First-principles data

formula & space group & system & theory & calculated E$_g$ (direct) [eV] & observed \\
\hline
BaSr$_2$Ti$_3$O$_9$ (barium strontium titanium oxide) & Cmmm & +2% biaxial strain in (001), no Poisson relaxation & GGA-PBEsol & 1.965 & - \\
In$_2$GaAlN$_4$ (indium gallium aluminum nitride) & I$\bar{4}$ & -1.5% biaxial strain parallel to (001) & PBE+D3 & 0.992 & - \\
ordered ZnS$_{0.75}$Se$_{0.25}$ & P3m1 & - & HSE06@PBE & 2.734 & - \\
HgAlInO2Se2 & C2 & - & GGA-PBE & 1.186 & - \\
Pb6 S5 Se1 & C2/m & +1.5% biaxial strain parallel to (001) & revTPSS & 0.444 & - \\
SiGe & Cm & - & GLLB-SC & 1.029 & - \\
CsCl-type CsAu & Pm$\bar{3}$m & - & PBE+SOC & 1.409 & - \\
3R-MoSSe & R3m & -3% biaxial strain parallel to (0001) & GW (G0W0@PBE) & 2.175 & - \\
Ge1 Pb1 S1 Se1 & Pm & -1.2% biaxial strain parallel to (001) & PBE0 & 1.800 & - \\
LuInGa$_2$O$_6$ (lutetium indium gallium oxide) & P$\bar{3}$m1 & with the lattice vectors of ScInGa$_2$O$_6$ & HSE & 4.132 & - \\
SnGeTe2 & Pmn21 & +1.6% biaxial strain in the (010) plane, other dimensions held & rVV10 & 0.416 & - \\
Br3 Cs2 I3 Pb2 & Cmmm & - & GGA-PBEsol & 1.299 & Br3 Cs2 I3 Pb2 (alloy, Pnma): band gap 2.17 eV (film, 295 K, optical absorption) \\